1. AgMgGaSe3 (space group Cm): HSE06 theoretical band gap 1.25 eV
2. La$_{3}$Bi$_{2}$Se (space group No. 71): r²SCAN formation energy -1.61 eV per atom
3. MgTiN2 (space group R-3m): r2SCAN with independent particles and HSE06's gap spread of the onset of absorption between polarisations 0.50 eV, electronic permittivity by independent particles 8.68
4. 2H-CdI$_{2}$: r2SCAN+rVV10 density 5.65 g/cm³, energy above competing phases -80 meV/atom, cohesive energy 2.12 eV/atom; vs measured: density 5.67 g/cm³ (α (C6)), cohesive energy 126 kcal/mol (CdI2 type)
5. ZnCl2 (space group I-42d): r²SCAN bulk modulus 10 GPa; vs measured: ZnCl2 (phase not stated): bulk modulus 15.1 GPa (low-pressure phase)
6. BaHfS$_{3}$ (space group No. 62): HSE06 theoretical least direct gap 2.04 eV
7. AuScS2 (space group R-3m): r²SCAN magnetic moment 0.00 μB per atom
8. 8H-ZnS (space group P63mc): Boltzmann equation in the hybrid HSE06 share of the lattice thermal conductivity that is tunnelling between modes at 300 K by the Boltzmann equation in HSE06 1.35 %, ratio of the best direction's lattice thermal conductivity to the worst's at 300 K by the Boltzmann equation in HSE06 1.35, mean width of the phonons, as a share of their frequency, at 300 K by the Boltzmann equation in HSE06 1.93 %, mean lattice thermal conductivity in HSE06 at 300 K 28.7 W/(m K); vs measured: ZnS (F-43m): thermal conductivity 27 W/(m K) (300 K)
9. scheelite-type CaSeO$_{4}$: r²SCAN magnetic moment 0.00 μB per atom
10. BaLu$_{2}$O$_{4}$ (space group No. 63): DD-r2SCANH with spin-orbit coupling theoretical band gap 5.40 eV
11. Ba$_{3}$Sc$_{2}$O$_{6}$ (space group No. 139): HSE06 theoretical least direct gap 3.43 eV, density 5.41 g/cm³, energy above competing phases -12 meV/atom
12. CdP$_{4}$ (space group No. 14): perturbation theory (r2SCAN) electronic permittivity, as AMSET was given it 11.5